Calculated properties

orthorhombic NbLiO3 in #62
functional: HSE06@PBE
calculated E_gap: 4.47 eV
observed: NbLiO3 (R3c): band gap = 4.0 eV (approximate)

hexagonal MoWTe4 in #187, +1.5% biaxial strain parallel to (0001)
functional: GW (G0W0@PBE)
calculated E_gap: 1.01 eV

trigonal Ga2SbB3N6 in #156
functional: HSE06
calculated E_gap: 0.00 eV

tetragonal AlInN2 in #122, +2.4% biaxial strain parallel to (001)
functional: WC
calculated E_gap: 1.26 eV
observed: Al0.5In0.5N (alloy, wurtzite, P63mc): optical gap = 2.56 eV (film, sputtered on sapphire, degenerate n-type 10^20-10^21 cm-3, Burstein-Moss shifted)

cubic SrTiO3 in Pm-3m, +1.2% uniaxial strain along [110]
functional: HSE06
calculated E_gap: 3.27 eV
observed: unstrained SrTiO3 (perovskite, Pm-3m): band gap = 3.3 eV

tetragonal ScMgSe2I in #119
functional: r2SCANh
calculated E_gap: 2.81 eV

rhombohedral HgCdSTe in #160
functional: HSE03
calculated E_gap: 0.00 eV

orthorhombic MoWO6 in #38, uniaxial [010] strain of +3%
functional: LDA
calculated E_gap: 1.04 eV

InAlSb2 in R3m, at 8 GPa
functional: HSE06@PBE
calculated E_gap: 1.27 eV

tetragonal Cs2ClBr in #123
functional: PBEsol+D3(BJ)
calculated E_gap: 4.73 eV

tetragonal B3P2As in #119, uniaxial [100] strain of -0.5%
functional: PBEsol
calculated E_gap: 0.94 eV

NbWS3Se in P3m1, -1.2% biaxial strain in the (0001) plane
functional: GFN1-xTB (tight binding)
calculated E_gap: 0.00 eV

trigonal HfSi3O8 in #143
functional: HSE06
calculated E_gap: 6.69 eV

monoclinic TaScO4 in #15
functional: MS2
calculated E_gap: 3.99 eV

V2InC in P63/mmc, +3% biaxial strain in the (0001) plane, other dimensions held
functional: r2SCAN
calculated E_gap: 0.00 eV

cubic Al2PtTi in #225
functional: AM05
calculated E_gap: 0.00 eV

trigonal CuMnTe2 in #164, at the lattice parameters of MnFeTe2
functional: r2SCAN
calculated E_gap: 0.00 eV

Ag2HgSnSe4 in I-42m
functional: PBE
calculated E_gap: 0.00 eV

orthorhombic ZrHfO4 in #59, uniaxial [100] strain of -1%
functional: LDA
calculated E_gap: 4.12 eV

monoclinic InLiBr2I2 in #10, +2% biaxial strain parallel to (100)
functional: PBE+D3(BJ)
calculated E_gap: 1.45 eV

AlB5N6 in R32, -1% biaxial strain in the (0001) plane
functional: PBE+D3(BJ)
calculated E_gap: 3.85 eV

hexagonal InPtY in #189
functional: r2SCAN
calculated E_gap: 0.00 eV
observed: band gap = 0 eV (a metal, no gap)

MoS2, sheet
functional: HSE06@PBE
calculated E_gap: 2.18 eV

orthorhombic AlCuAgPt in #47, at a pressure of 9 GPa
functional: PBEsol
calculated E_gap: 0.00 eV